DFT results

## HgSnSTe in P4/mmm, #123, at 1.5 GPa
r2SCAN results
computed E_g: 0.00 eV

## cubic CsPbBr3, +1.5% biaxial strain in the (001) plane
HSE06@PBE results
computed E_g: 1.97 eV

## cristobalite-type GeO2 in P41212, #92
r2SCAN results
computed E_g: 4.20 eV
experimental value: GeO2 (rutile, P42/mnm): band gap = 4.68 eV

## FeCoNi2 in Pmma, #51, -1.6% biaxial strain in the (001) plane
PBEsol results
computed E_g: 0.00 eV

## TaNbO5 in Pm, #6
PBEsol results
computed E_g: 1.73 eV

## Li6CSe in P-6m2, #187
PBE results
computed E_g: 0.00 eV

## InAlSb2 in P-4m2, +2.4% uniaxial strain along [001], other dimensions held
GW (G0W0@LDA) results
computed E_g: 0.83 eV

## MnNiF4 in Cmmm, #65, -2.4% uniaxial strain along [100]
r2SCAN results
computed E_g: 1.72 eV

## Ag2PbGeTe4 in Ama2, #40, -1.6% biaxial strain in the (001) plane
PBEsol results
computed E_g: 0.20 eV

## Mn3OF5 in P-1, #2
PBE results
remark: not the ground state
computed E_g: 0.00 eV

## 1T-PtSe2 in P-3m1, #164
rVV10 results
computed E_g: 0.00 eV
experimental value: PtSe2 (1T, P-3m1): band gap = 0.62 eV (film, bilayer, scanning tunneling spectroscopy)

## Mg4As2Te in P-6m2, on the lattice of Mg4As2Se
r2SCAN results
computed E_g: 1.38 eV

## SrTiO3 in Amm2, #38
GW (G0W0@PBE) results
computed E_g: 3.42 eV
experimental value: SrTiO3 (Pm-3m): band gap = 3.24 eV (powder, diffuse reflectance)

## Hf2ZrSnO8 in C2/m
LDA (VWN) results
computed E_g: 2.32 eV

## In4Sb3As in P-43m
AM05 results
computed E_g: 0.00 eV

## Ti5C2N3 in R-3m, #166, -1% biaxial strain in the (0001) plane
PBE results
computed E_g: 0.00 eV

## Be2Zn2S3Se in P3m1
LDA results
computed E_g: 2.78 eV

## Sc2InAlO6 in R3, #146
PBE results
computed E_g: 3.48 eV

## BaBiO2Br in I4mm, #107
PBEsol+D3(BJ) results
computed E_g: 1.54 eV

## In3Al2GaSe4Te2, 2D slab, +0.75% uniaxial strain along a shortest lattice vector
PBE0@PBE results
computed E_g: 3.02 eV

## CuInTe2 in P4/mmm
PBEsol results
computed E_g: 0.00 eV
experimental value: CuInTe2 (chalcopyrite, I-42d): band gap = 0.95 eV (298 K)

## InGaS2 in R3m, #160
GW (G0W0@PBEsol) results
computed E_g: 1.83 eV

## cubic double perovskite Sr2ZnWO6
HSE06@PBE results
computed E_g: 4.78 eV

## NbW2CN2 in P-6m2, #187, -1.6% biaxial strain in the (0001) plane
PBE+SOC results
computed E_g: 0.00 eV

## Pt3RhAl4 in R3, #146
PBEsol results
computed E_g: 0.00 eV

## BaSrHfSnO6 in F-43m, #216
LAK results
computed E_g: 4.98 eV

## In7PAs3Sb3 in Imm2, #44, -1% biaxial strain in the (001) plane
PBE results
computed E_g: 0.00 eV

## MgGeO3 in R32, #155, -1.6% biaxial strain in the (11-20) plane
HSE06@PBE results
computed E_g: 5.07 eV
experimental value: unstrained MgGeO3 (Pbca): optical gap = 5.68 eV (polycrystal, 295 K, diffuse reflectance)

## H2SeO4 in P212121, #19
HSE06@PBE results
computed E_g: 5.67 eV

## CuAlCl2Br2 in Cm, #8, on the lattice of CuGaCl2Br2
PBEsol0 results
computed E_g: 3.79 eV
experimental value: unstrained CuAlCl2Br2 (alloy, P-42c): optical gap = 4.39 eV (diffuse reflectance onset)

## CdIn2Se4 in I-42m, #121
PBEsol results
computed E_g: 0.66 eV
experimental value: CdIn2Se4 (phase not stated): band gap = 1.55 eV (298 K)

## IrNi2Cu2Al5 in Cm, +2% biaxial strain in the (001) plane
vdW-DF-cx results
computed E_g: 0.00 eV